Simulation summary

tin antimonide (space group P4/mmm), -0.75% uniaxial strain along [110]; PET-OMAD-S (machine-learned potential); V/N: 28.2 Å³ per atom [observed: unstrained SnSb (Fm-3m): volume 28.79 Å³/atom (diffraction)]